DFT results

At the MS-B86bl level, ZnHg2SSe2 [P3m1] shows a calculated band gap of 0.00 eV.
According to LDA, Bi3KMg4 [P4/mmm, No. 123] has a calculated band gap of 0.37 eV.
At the GGA-PBEsol level, BaMg3O4 [Cmmm, No. 65] shows a calculated band gap of 2.02 eV.
According to HSE, MgNOSc [Pbcm, No. 57] (1.5 GPa) has a calculated band gap of 2.72 eV.
At the sX-LDA level, LaLiO2 [R-3m, No. 166] shows a calculated band gap of 5.06 eV.
In experiments on MgO6Ta2 (P42/mnm), the optical gap is 4.28 eV (at an unstated temperature, from the absorption edge in transmission, on a single crystal). At the DSH level, trirutile-type MgO6Ta2 ((001) in-plane biaxial strain of -1.5%) shows a calculated band gap of 5.45 eV.
According to HSE, GeSi5 [C222] (+1.5% biaxial strain in the (001) plane) has a calculated band gap of 0.89 eV.
According to LDA, α-tetrathiafulvalene (C6H4S4) (0.5 GPa) has a calculated band gap of 1.10 eV.
At the LDA level, Br2Cl4SeTl2 [I4/mmm, No. 139] ((001) in-plane biaxial strain of +1.5%) shows a calculated band gap of 2.16 eV.
At the r²SCAN level, ordered TaMo0.75W0.25 [P4/mmm, No. 123] shows a calculated band gap of 0.00 eV.
At the PBEsol+DMFT level, C4CdCoN4Se4 [I-4, No. 82] shows a calculated band gap of 2.92 eV.
According to HSE, C2Pd2Pt [C2, No. 5] ((010) in-plane biaxial strain of -4.5%) has a calculated band gap of 0.00 eV.